Experimentally, Bi4O3(BO3)2 (P21/c) has a volume of 13.55 Å³/atom (diffraction). We ran RPBE on Bi4O3(BO3)2 (P21/c) (remark: it relaxed far from the starting structure) and found that its mean atomic volume is 15.5 Å³ per atom.

When LuSi (Cmcm) is calculated with MS2, the mean atomic volume is 19.6 Å³ per atom.

In the lab, MnV2O4 (Fd-3m) shows a volume of 11.04 Å³/atom (diffraction). When MnV2O4 (Fd-3m) is calculated with r2SCAN meta-GGA, the mean atomic volume is 10.8 Å³ per atom.

Experimentally, CeSn3 (Pm-3m) has a volume of 26.14 Å³/atom (diffraction). When CeSn3 (Pm-3m) is calculated with revPBE+D3, the mean atomic volume is 24.8 Å³ per atom.

In the lab, PbBiO2Cl (Cmcm) shows a volume of 19.49 Å³/atom (diffraction). We ran vdW-DF3-opt2 on perite PbBiO2Cl and found that its mean atomic volume is 19.6 Å³ per atom.

We ran SCAN on Rh2Si (Pnma) and found that its mean atomic volume is 12.9 Å³ per atom.

Experimentally, SiSe2 (Ibam) has a volume of 28.25 Å³/atom (diffraction). We ran B3LYP on orthorhombic SiSe2 (Ibam) (remark: it relaxed far from the starting structure) and found that its mean atomic volume is 88.7 Å³ per atom.

We ran r2SCAN, at 300 K with vibrations on epsilon-FeSi (P213) and found that its mean atomic volume is 11.1 Å³ per atom.

We ran vdW-DF-cx on Zr2SnC MAX phase and found that its mean atomic volume is 17.7 Å³ per atom.

In the lab, Li2In2SiS6 (Cc) shows a volume of 21.87 Å³/atom (296 K, diffraction). When Li2In2SiS6 (Cc) is calculated with DFT (PBEsol), the mean atomic volume is 21.6 Å³ per atom.

In the lab, DyVO4 (I41/amd) shows a volume of 13.34 Å³/atom (diffraction). We ran HSE06+D3 on zircon-type DyVO4 and found that its mean atomic volume is 12.9 Å³ per atom.

Measurements on RbPb2Br5 (I4/mcm) find a volume of 32.05 Å³/atom (diffraction). When RbPb2Br5 (I4/mcm) is calculated with r2SCAN+D3, the mean atomic volume is 32.1 Å³ per atom.

We ran vdW-DF-cx on ErSi2 (P6/mmm) and found that its mean atomic volume is 18.3 Å³ per atom.

We ran MS2 on type-II clathrate Na3Si17 and found that its mean atomic volume is 19.7 Å³ per atom.

In the lab, CrAs (Pnma) shows a volume of 15.57 Å³/atom (diffraction). We ran r2SCAN, at 300 K with vibrations on orthorhombic CrAs and found that its mean atomic volume is 16.9 Å³ per atom.

In experiments on KEuPSe4 (P21/m), the volume is 29.30 Å³/atom (173 K, diffraction). When KEuPSe4 (P21/m) is calculated with vdW-DF2, the mean atomic volume is 31.8 Å³ per atom.

When defect chalcopyrite ZnIn2Te4 is calculated with PBE+D3, the mean atomic volume is 32.9 Å³ per atom.

Experiment gives KIn(TeO3)2 (Pnma) a volume of 16.01 Å³/atom (298 K, diffraction). We ran MS2 on KIn(TeO3)2 (Pnma) and found that its mean atomic volume is 16.2 Å³ per atom.

When K2Ca(CO3)2 (R-3m) is measured, the volume is 13.83 Å³/atom (diffraction). We ran PBEsol, at 300 K with vibrations, on the crystal relaxed again in that on buetschliite (K2Ca(CO3)2) and found that its mean atomic volume is 14.0 Å³ per atom.

We ran r2SCAN+D4 on SnP2S6 (R3) and found that its mean atomic volume is 22.8 Å³ per atom.

Experimentally, CeIn3 (Pm-3m) has a volume of 25.80 Å³/atom (diffraction). When CeIn3 (Pm-3m) is calculated with r2SCAN meta-GGA, the mean atomic volume is 26.0 Å³ per atom.

When CrB-type ZrPd is calculated with revPBE+D3, the mean atomic volume is 18.0 Å³ per atom.

When hexagonal CrH is calculated with revTPSS, the mean atomic volume is 6.6 Å³ per atom.

In the lab, BaHgSe2 (Pmc21) shows a volume of 30.76 Å³/atom (153 K, diffraction). We ran BLYP on BaHgSe2 (Pmc21) and found that its mean atomic volume is 34.9 Å³ per atom.